Calculations on tetragonal Al1 Ga2 P3 (I-4m2, No. 119) with HSE06 hybrid DFT yield a calculated band gap of 2.29 eV.
With M06, we obtain for YScF6 (Fm-3m) a calculated band gap of 8.45 eV.
Calculations on orthorhombic Ba1 Br1 Se1 (Immm, No. 71) (-3% uniaxial strain along [010]) with DFT-LDA yield a calculated band gap of 1.05 eV.
As measured, Se2 Ti1 (1T, normal (undistorted) phase, P-3m1) has a band gap of 0.08 eV (single crystal, ARPES). Calculations on monoclinic Se2 Ti1 (P21/m, No. 11) with HSE06 hybrid DFT (remark: doubtful: it relaxed to a cell whose proportions differ from the given one's by over 8%) yield a calculated band gap of 0.45 eV.
Calculations on BaNi2Sn2O7 (I4/mmm) with HSE06 hybrid DFT (remark: not the ground state) yield a calculated band gap of 2.49 eV.
With HSE12s, we obtain for monoclinic I6 Pb2 V1 (C2/m, No. 12) a calculated band gap of 2.94 eV.
Calculations on V2Se (P4/nmm) (on the lattice of V2Te) with PBEsol+DMFT yield a calculated band gap of 0.00 eV.
With r2SCAN meta-GGA, we obtain for monoclinic Cs1 Li1 Rb1 Sb1 (P21/m, No. 11) a calculated band gap of 1.38 eV.
Calculations on monoclinic ordered In0.75Al0.25Sb0.75As0.25 (Cm, No. 8) (-1.5% uniaxial strain along [100]) with HSE06 hybrid DFT yield a calculated band gap of 0.47 eV.
With r2SCAN0, we obtain for rhombohedral ordered Sc0.6Ga0.4N (R-3m, No. 166) a calculated band gap of 3.03 eV.
Calculations on triclinic ordered Mo0.25W0.75O3 (P1, No. 1) with HSE06 hybrid DFT yield a calculated band gap of 2.94 eV.
Calculations on monoclinic ordered Zr0.25Ti0.75Si (Cm, No. 8) with r2SCAN+D3(BJ) yield a calculated band gap of 0.00 eV.